Simulation summary

When A15 V$_{3}$Ge (Pm$\bar{3}$n) (-1.5% [001] uniaxial strain) is calculated with rev-vdW-DF2, the mean atomic volume is 13.4 Å³ per atom. Experimentally, unstrained V3Ge (Pm-3n) has a volume of 13.55 Å³/atom (diffraction).
We ran Stillinger-Weber (force field) on ordered CdS$_{0.2}$Se$_{0.2}$Te$_{0.6}$ (R3m) and found that its C44 is 22.47 GPa, its Poisson's ratio from the Hill-averaged bulk and shear moduli is 0.282, its polycrystalline P-wave velocity is 3.740 km s⁻¹, its S-wave velocity of the polycrystalline material is 2.059 km s⁻¹ and its θ$_{D}$ from the mean sound velocity is 218.2 K.